DFT results

compound, symmetry, case, lab value, functional, remark, volume [Å³/atom]
FeNiS2, Fd-3m, -, -, DFT (LDA), -, 13
Mg₂O₆SiZr, R3, -, -, DFT (PBE), -, 10
BeSO4, I-4, -, volume 11.59 Å³/atom (diffraction), MACE-MPA-0 (machine-learned potential), -, 12
HfMoO₈Ti₂, Cmmm, -, -, DFT (PBEsol), -, 11
Mo3Ru5, Pmm2, +3% biaxial strain in the (001) plane, -, DFT (r2SCAN), -, 15
ordered Sn₀.₅Si₀.₅O₂, I4̄m2, -, -, rigid-ion Morse (force field), -, 11
Cd₆S₅Te, P3m1, -, -, SevenNet-l3i5 (machine-learned potential), -, 28
ordered SnS₁.₂₅Se₀.₂₅Te₀.₅, Cm, +4.5% equibiaxial strain in (010), -, DFT (PBEsol), -, 28
Sc2ZrAs2Se2, Pmmm, +1.5% biaxial strain in the (010) plane, -, DFT (PBEsol), -, 22
OSSn, P2₁3, -, -, PET-MAD-S 1.6 (machine-learned potential), -, 16
cubic indium(III) phosphide, F4̄3m, -, volume 25.41 Å³/atom (diffraction), PET-OMat-S (machine-learned potential), -, 26
Hg2STe, P3m1, -, -, AM05, -, 31
Ba₂O₆RuZr, Fm3̄m, -, -, SevenNet-0 (machine-learned potential), -, 14
Ge₅Si, P3m1, +0.75% equibiaxial strain in (112̄0), -, MACE-MPA-0 (machine-learned potential), -, 23
ordered NiGe₀.₂₅Si₀.₇₅, R3, -, -, DFT (PBE), -, 12
MgGeN2, R-3m, -2% biaxial strain in the (0001) plane, -, vdW-DF-C09, -, 9
Cd2SSe, P-4m2, -3% biaxial strain in the (001) plane, -, RPBE, -, 28
CoGaNa₂O₄, C2/m, -, -, PET-OMat-S+D3(BJ) (machine-learned potential), -, 10
Cd3Mg3S5Se, Pmm2, -, -, DFT (PBEsol), -, 19
Co₆Fe₅Pt, Pmmm, -, -, EAM (force field), -, 11
Al2PAs, P3m1, -, -, DFT (PBEsol), -, 22
Ba₂O₉Sn₃Sr, P4/mmm, -3% equibiaxial strain in (001), -, rigid-ion Morse (force field), -, 13
CuFeO₆Zr₂, R3, -, -, MACE-MPA-0 (machine-learned potential), -, 12
trichromium silicide, Fm3̄m, +3% equibiaxial strain in (110), unstrained Cr3Si (Pm-3n): volume 11.81 Å³/atom (diffraction), MS2, doubtful, 12